First-principles data

Formula & Space group & Case & Method & Remark & Result & expt. \\
\hline
Ir1 Ni3 Pt3 & R-3 & (0001)-oriented surface, 8.6 Å film & DFT-LDA & - & vacuum work function 5.58 eV & - \\
wurtz-stannite Cu2CdSiS4 & - & iron-on-copper substitution (Fe_Cu), 1 in 8 & TM & doubtful & calculated largest energy gap near the Fermi level 0.375 eV & undoped Cu2CdSiS4 (wurtz-stannite, Pmn21): band gap 2.45 eV (300 K, indirect) \\
Cr1 Cs1 Te2 & R3m & neutral missing tellurium atom (v_Te) (site 1 of 2), 28-atom cell & r2SCAN meta-GGA & - & net spin magnetization integrated over the cell 23 μB; highest spin magnetic moment among all atomic sites 3.717 μB & - \\
NbRu2RhAl2 & P4mm & - & MACE-MPA-0 (machine-learned potential) & - & G_VRH 81.08 GPa; VRH-averaged elastic modulus E 215.6 GPa; single-crystal elastic constant C11 309.0 GPa; single-crystal elastic constant C12 120.2 GPa; single-crystal elastic constant C13 192.5 GPa; single-crystal elastic constant C33 281.8 GPa & - \\
Ag1 Cu3 Pd2 & P4/mmm & (101)-oriented surface, 11.4 Å film & GGA-PBEsol & - & vacuum work function 4.70 eV & - \\
TiMo & Pmmn & (100) surface, 11.1 Å film & HSE06 hybrid DFT & doubtful: it includes the strain energy of another functional's geometry & specific surface energy 2.50 J/m2 & - \\
S3 Se3 Ta1 W2 & Cm & - & rVV10 & - & average DOS within approximately ±0.2 eV of the Fermi level 0.349 states/eV per atom & - \\
Ca1 Sn1 Zn1 & Cmc2_1 & - & SevenNet-l3i5 (machine-learned potential) & - & average volume per atom 24.3 Å³/atom & Ca1 Sn1 Zn1 (P63mc): volume 23.86 Å³/atom (diffraction) \\
Nb1 Se2 & P6_3/mmc & nitrogen-on-selenium substitution (N_Se) (site 1 of 2), 12.5% N & DFT-LDA & - & average DOS within approximately ±0.4 eV of the Fermi level 0.501 states/eV per atom & - \\
Cs1 S1 Se2 V1 & P-1 & (010)-oriented surface, 13.1 Å film & r2SCAN meta-GGA & - & specific surface energy 0.29 J/m2 & - \\
Rh2ZnGe & P4/mmm & (110) surface, 8.5 Å film & r2SCAN+D3(BJ)-ATM & - & specific surface energy 1.45 J/m2 & - \\
S1 Se3 Zn4 & P3m1 & (11-20)-oriented surface, 9.8 Å film & r2SCAN+D3(BJ)-ATM & - & specific surface energy 0.50 J/m2 & - \\
Hf2ZrSiC4 & P3m1 & Al substituting for Si, 1 in 4 & DD-RSH-CAM & - & calculated largest energy gap near the Fermi level 1.258 eV; calculated occupied-unoccupied gap 0.187 eV; net spin magnetization integrated over the cell 1 μB; highest spin magnetic moment among all atomic sites 0.267 μB & - \\
Cu4 Si2 Ti3 & P-62m & - & r2SCAN meta-GGA & - & average DOS within approximately ±0.2 eV of the Fermi level 0.433 states/eV per atom & - \\
Bi1 I1 Se1 & P2_1/m & sheet, 3 layers & HSE12 & - & IP 6.66 eV & Bi1 I1 Se1 (Pnma): ionisation energy 6.3 eV (approximate, BiOI contamination on sample surface) \\
Al6 Co1 Ni3 W6 & P-6 & - & EAM (force field) & - & highest phonon frequency at q = 0 for the cell used in the calculation 295.0 cm⁻¹ & - \\